Na3NbO4 (C2/m): theory against experiment

Volume
- expt.: 12.16 Å³/atom (20 K, diffraction)
- expt.: 12.25 Å³/atom (300 K, diffraction)
- calculated, r2SCAN+rVV10: 11.93 Å³/atom
- calculated, DFT (r2SCAN): 12.1 Å³/atom
- calculated, hybrid DFT (HSE06): 12.21 Å³/atom

Density
- expt.: 3.84 g/cm³ (monoclinic)
- calculated, r2SCAN+rVV10: 3.93 g/cm³
- calculated, DFT (r2SCAN): 3.87 g/cm³
- calculated, hybrid DFT (HSE06): 3.84 g/cm³